Computed values

Compound, Symmetry, Case, Functional, Result, measured
rhombohedral NiRhF6, R-3, +1.2% biaxial strain in the (0001) plane, LDA, mean density of states in a window of roughly ±0.2 eV centred on EF 0.850 states/eV per atom; spin polarization near EF -41.20 %; largest local magnetic moment (spin contribution) 1.643 μ_B, -
hexagonal Ta2NbN3, P63/mmc, -, PBEsol, mean atomic volume 11 Å³ per atom, -
RbAuS, Cmcm, -, PBEsol, mean atomic volume 29 Å³ per atom, volume 29.63 Å³/atom (diffraction)
Ir2CuAgAl4, C222, -, HSE06, elastic-constant Debye temperature TD 447.5 K, -